Q: What does PBEsol give for BaAgAl2Si [Imm2]?
A: The volume is 22 Å³ per atom.

Q: What does rMS-RPBEl give for LiLa2CuO2S2 [P-4m2]?
A: The volume is 17 Å³ per atom.

Task: estimate the HSE06 result for LaCuSb [P-6m2].
Answer: volume 25 Å³ per atom

Q: What does LDA give for InCu [P63/mmc] (at 20 GPa)?
A: The volume is 15 Å³ per atom.

Task: estimate the HSE06 result for ScZrGe2As2 [P4mm].
Answer: volume 19 Å³ per atom

Q: What does PET-OMat-S (machine-learned potential) give for half-Heusler MnCoTe (+1.5% uniaxial strain along [111])?
A: The volume is 17 Å³ per atom.

Q: What does r2SCAN give for GeSn4C [Cm] (at 4.5 GPa)?
A: The volume is 24 Å³ per atom.

Q: What does LDA give for NiCu2Sn4 [C2/m] (-1% uniaxial strain along [001])?
A: The volume is 18 Å³ per atom.

Task: estimate the r2SCAN result for HfZr2Pt3Ga3 [Amm2].
Answer: volume 17 Å³ per atom

Q: What does HSE06 give for HfCuSn [P63mc] (+1% uniaxial strain along [1-100])?
A: The volume is 19 Å³ per atom.

Task: estimate the r2SCAN result for TiWC2 [R3m].
Answer: volume 10 Å³ per atom

Q: What does r2SCAN give for Y3Sc2InN6 [P3m1]?
A: The volume is 13 Å³ per atom.

Task: estimate the SevenNet-0+D3(BJ) (machine-learned potential) result for BaHfSb2O8 [C2/m].
Answer: volume 17 Å³ per atom

Q: What does PBEsol give for Li2B [R-3m]?
A: The volume is 14 Å³ per atom.

Q: What does MACE-MPA-0 (machine-learned potential) give for ruthenia (RuO2) [P42/mnm] (+2% biaxial strain in the (110) plane)?
A: The volume is 11 Å³ per atom.
As measured, unstrained RuO2 (P42/mnm) has a volume of 10.45 Å³/atom (diffraction).

Q: What does PBEsol give for InAl2NAs2 [Immm]?
A: The volume is 16 Å³ per atom.